Calculated properties

| formula | symmetry | case | measured | method | calculated band gap [eV] |
|---|---|---|---|---|---|
| CsBr | Pm-3m | on the lattice of TlBr | unstrained CsBr (CsCl type, Pm-3m): band gap 7.3 eV (mostly low-temperature values) | GW (G0W0@PBE) | 6.74 |
| cubic perovskite lead metastannate | - | - | PbSnO3 (Fd-3m): band gap 2.8 eV (powder, UV-vis diffuse reflectance) | PBE+U | 1.04 |